compound; symmetry; system; functional; remark; calculated band gap [eV]; experiment
triclinic ordered Ta0.75Nb0.25AsO; P1, triclinic; -; HSE; -; 0.00; -
Fe3Al2Si; P-3m1; -; GGA-PBEsol; -; 0.00; -
orthorhombic ordered SnPbS0.5SeTe0.5; Pmm2, orthorhombic; -; optB86b-vdW; -; 0.00; -
trigonal Cu2Ge2ScY; P3m1, trigonal; -; r²SCAN; -; 0.00; -
cubic ordered Zr0.5Hf0.5Ru; Fm-3m, cubic; -; GGA-PBEsol; -; 0.00; -
Ag3SO4F; P-43m; -; HSE03+SOC; -; 2.33; -
orthorhombic C4HfNb2Ta; Pmmm, orthorhombic; -; DFT-LDA; -; 0.00; -
monoclinic LaLi2Te4Y; P2/m, monoclinic; -; DD-RSH-CAM; -; 1.80; -
tetragonal AlCo2Ti; P4/mmm, tetragonal; -; PBEsol+SOC; -; 0.00; -
orthorhombic GeSc3Se2; Immm, orthorhombic; +3% uniaxial strain along [100]; HSE; -; 0.00; -
trigonal CaMgO2 (calcium magnesium oxide); P3_121, trigonal; -; r2SCAN+D3(BJ)-ATM; -; 4.22; -
cubic perovskite CsF3Hg; Pm-3m, cubic; -3.6% biaxial strain in the (111) plane, other dimensions held; GW (G0W0@PBE); -; 2.51; -
MgZnO2; Cmmm; -; mBJ; -; 3.90; MgZnO2 (alloy, P63mc): band gap 4.5 eV (film)
Ba3Y4O9; R3; -; DD-RSH-CAM; -; 6.41; band gap 5.59 eV (powder, diffuse reflectance)
Au4Ag2ZnCd; I4/mmm; -; r²SCAN; -; 0.00; -
cubic RbAu (rubidium auride); Fm-3m, cubic; on the lattice of CsAu; LC-ωPBE; -; 6.97; -
rhombohedral CrSiTe3 (chromium silicon telluride); R-3, rhombohedral; +2.4% uniaxial strain along [1-100]; HISS; -; 0.89; unstrained CrSiTe3 (layered rhombohedral R-3): band gap 0.4 eV (single crystal, 300 K, UV-visible absorption)
orthorhombic FeV5; Cmmm, orthorhombic; -; TPSS; -; 0.00; -
2H-barium nickelate; P6_3/mmc, hexagonal; -0.75% biaxial strain in the (10-10) plane; GGA-PBEsol; -; 1.04; -
Au2InGaTe4; I-42m; -; HSE; -; 0.00; -
CuAl2Se3I; Cm; at 8 GPa; DFT-LDA; doubtful: the result may owe much to the strain of another method's geometry; 1.28; -
rhombohedral CdGaSbTe; R3m, rhombohedral; -; GW (G0W0@HSE06); -; 0.91; -
trigonal BrO6PdRb; P312, trigonal; on the lattice of CsPdO6Br; DD-RSH-CAM; -; 4.95; -
3R β-CuCNS; R3m; -; B1WC; -; 3.43; band gap 3.6 eV (beta, hexagonal (rhombohedral), powder, UV-visible absorption)
tetragonal ordered Rb2Se0.5Te0.5; P4/mmm, tetragonal; on the lattice of K4SeTe; GW (G0W0@r2SCAN); -; 3.69; -
orthorhombic silicon disulfide; -; -; HSE06+D3(BJ); -; 3.87; -
tetragonal ordered Cs0.5Rb0.5CaP; P4mm, tetragonal; -; PBE0; -; 2.91; -
rhombohedral AuCs3K2Sb2; R-3m, rhombohedral; +1.2% biaxial strain in the (0001) plane; RS-DDH; -; 1.76; -
hexagonal Au3Zn; P-6m2, hexagonal; -; HSE12s; -; 0.00; -
TaMnIrAl; F-43m; -0.75% uniaxial strain along [111]; LAK; -; 0.51; -
orthorhombic AlH3 (aluminum hydride); Immm, orthorhombic; -; HSE12s; -; 3.34; AlH3 (R-3c): optical gap 3.72 eV (powder, UV-vis diffuse reflectance absorption edge)
AuCd-type NbPt; -; +1.6% uniaxial strain along [001], other dimensions held; SG4; -; 0.00; unstrained NbPt (phase not stated): band gap 0 eV (a metal, no gap)